When Sr3Hf2TaO9 in #123 is calculated with vdW-DF-cx (remark: doubtful: the average over energy may be far from the value at the Fermi level itself, and can even change the other way), the average DOS within approximately ±0.4 eV of the Fermi level is 0.141 states/eV per atom.
We ran rev-vdW-DF2 on a Te-on-Sb substitution (4-fold site) in clinocervantite (SbO2) (1 out of 12) (remark: doubtful: it includes the strain energy of another functional's geometry) and found that its substitution energy is 2.31 eV.
When the (100) surface plane of ordered Ga0.5Al0.5P in #115 (5.8-Å-thick slab) is calculated with DFT-LDA, the specific surface energy is 1.10 J/m².
When Ga6PNAs3Sb in #8 is calculated with DFT (PBE), the formation energy is -0.19 eV atom⁻¹.
When K2La2ZrSn3O12 in #107 is calculated with PBE0+D3(BJ)-ATM (remark: doubtful: it includes the strain energy of another functional's geometry), the mixing enthalpy with respect to P4/mmm KLaSn2O6 and P4/mmm KLaZr2O6 is -11.23 meV/atom.
We ran PET-OMat-S (machine-learned potential) on Ti2IrCo2Al in #38 and found that its atomic volume is 13.6 Å³ per atom.
When B1 PbS is calculated with HSE06 hybrid DFT, the theoretical lowest direct band-gap energy E_dir is 0.774 eV. Measurements on it find a smallest direct gap of 0.41 eV (rocksalt, 300 K).
We ran DFT-LDA on an isolated sheet of alpha-SnSe (layer count 3) and found that its EA is 3.97 eV. In the lab, SnSe (orthorhombic (GeS-type, Pnma)) shows an electron affinity of 4.03 eV ((100) face, photoemission plus optical absorption).
We ran DFT (PBE) on a neutral native P interstitial in zinc-blende InP (32-atom supercell, P-rich conditions) and found that its E_form is 3.11 eV.
We ran r2SCAN meta-GGA on a neutral Pb antisite on the Ru site in RuPdZnPb in #99 (simulation box of 32 atoms) and found that its average DOS within approximately ±0.4 eV of the Fermi level is 0.470 states/eV per atom.
We ran DFT-LDA on a neutral N interstitial in CuGeAs in #216 (pure-element reservoirs, 24-atom supercell) and found that its E_form is 1.62 eV.
When GeSi7 in R3 is calculated with DFT-LDA, the average DOS within approximately ±0.4 eV of the Fermi level is 0.140 states/eV per atom.